First-principles data

[vdW-DF3-opt2] YAu₂ (space group I4/mmm, no. 139): a = 3.713 Å, c-axis lattice parameter = 8.996 Å; vs lab value: a = 3.691, c = 8.959 Å (MoSi2 type)
[B3LYP] Tb₄GaSbS₉ (space group Aea2, no. 41): a = 13.701 Å, unit-cell edge length b = 14.212 Å, c-axis lattice parameter = 14.473 Å; vs lab value: a = 13.53, b = 13.85, c = 14.05 Å (293 K, diffraction, on the paper's own axes)
[B3LYP] zircon-type LuVO4 (space group I41/amd): a = 7.085 Å, c-axis lattice parameter = 6.268 Å; vs lab value: a = 7, c = 6.21 Å (ZrSiO4 type)
[r2SCAN0] Ba2GdNbO6 (space group I4/m): a = 5.968 Å, c-axis lattice parameter = 8.522 Å; vs lab value: a = 5.994, c = 8.511 Å (tetragonal)
[revPBE] ThS (space group Fm-3m, no. 225): a = 5.738 Å; vs lab value: a = 5.682 Å (face-centred cubic)
[HSEsol] CeCoIn₅ (space group P4/mmm, no. 123): a = 4.630 Å, c-axis lattice parameter = 7.461 Å; vs lab value: a = 4.613, c = 7.551 Å (time-of-flight neutron powder diffraction)
[HSE06+D3] L12 ThRh₃: a = 4.026 Å; vs lab value: a = 4.139 Å (diffraction)
[rVV10] GdSi (space group Pnma, no. 62): a = 8.051 Å, unit-cell edge length b = 3.879 Å, c-axis lattice parameter = 5.775 Å; vs lab value: a = 7.973, b = 3.858, c = 5.753 Å (diffraction, on the paper's own axes)
[B3LYP] ScCl₃ (space group R-3, no. 148) (remark: it relaxed far from the starting structure): a = 6.554 Å, c-axis lattice parameter = 28.839 Å; vs lab value: a = 6.38, c = 17.79 Å (hexagonal)
[DFT-PBEsol] cubic BP: a = 4.521 Å; vs lab value: a = 4.538 Å (zincblende, 298 K)
[PBE0] ScAu₂ (space group I4/mmm, no. 139): a = 3.525 Å, c-axis lattice parameter = 8.847 Å; vs lab value: a = 3.508, c = 8.725 Å (MoSi2 type)
[hybrid DFT (HSE06)] LiBH4 (space group Pnma): a = 7.415 Å, unit-cell edge length b = 4.372 Å, c-axis lattice parameter = 6.469 Å
[optB86b-vdW] LiGdF4 (space group I41/a): a = 5.227 Å, c-axis lattice parameter = 10.981 Å
[hybrid DFT (HSE06)] Rb₂ZrF₆ (space group P-3m1, no. 164): a = 6.211 Å, c-axis lattice parameter = 4.875 Å; vs lab value: a = 6.16, c = 4.82 Å (diffraction)
[HSE06+D3] Eu₂ZnGe₂OS₆ (space group P-42₁m, no. 113): a = 9.292 Å, c-axis lattice parameter = 6.083 Å; vs lab value: a = 9.397, c = 6.159 Å (powder XRD)
[SCAN] Mn₂SiO₄ olivine: a = 10.500 Å, unit-cell edge length b = 6.239 Å, c-axis lattice parameter = 4.880 Å; vs lab value: a = 10.599, b = 6.253, c = 4.901 Å (neutron powder diffraction, on the paper's own axes)
[r2SCAN+rVV10] YNiC₂ (space group Amm2, no. 38): a = 3.594 Å, unit-cell edge length b = 4.477 Å, c-axis lattice parameter = 5.969 Å; vs lab value: a = 3.572, b = 4.507, c = 6.032 Å (single crystal, 320 K, single-crystal X-ray diffraction, on the paper's own axes)
[DFT (r2SCAN)] double perovskite Sr₂YbNbO₆: a = 5.786 Å, unit-cell edge length b = 5.833 Å, c-axis lattice parameter = 10.013 Å, β = 125.09 °; vs lab value: a = 5.79, b = 5.817 Å (295 K, neutron powder diffraction, on the paper's own axes)
[DFT-PBEsol] hexagonal Pd₂Si: a = 6.461 Å, c-axis lattice parameter = 3.453 Å; vs lab value: a = 6.496 Å (Fe2P type (C22), Pd-rich limit)
[r2SCAN+D4] olivine Co₂SiO₄: a = 10.192 Å, unit-cell edge length b = 5.960 Å, c-axis lattice parameter = 4.778 Å; vs lab value: a = 10.286, b = 5.987, c = 4.779 Å (2 K, diffraction, on the paper's own axes)
[RPBE] half-Heusler TiCoSb (space group F-43m, no. 216): a = 5.937 Å; vs lab value: a = 5.883 Å (C1b half-Heusler, X-ray powder diffraction)
[r2SCAN+D3] La₂O₂(SO₄) (space group C2/c, no. 15): a = 14.362 Å, unit-cell edge length b = 4.273 Å, c-axis lattice parameter = 8.356 Å, β = 107.02 °; vs lab value: a = 14.362, b = 4.288, c = 8.391 Å (single crystal, single-crystal diffraction, on the paper's own axes)
[revPBE] CsB3O5 (space group P212121): a = 6.303 Å, unit-cell edge length b = 8.668 Å, c-axis lattice parameter = 10.171 Å; vs lab value: a = 6.18, b = 8.48, c = 9.17 Å (diffraction, on the paper's own axes)
[AM05] nickelphosphide (Ni₃P): a = 8.823 Å, c-axis lattice parameter = 4.318 Å; vs lab value: a = 8.955, c = 4.387 Å (powder X-ray diffraction)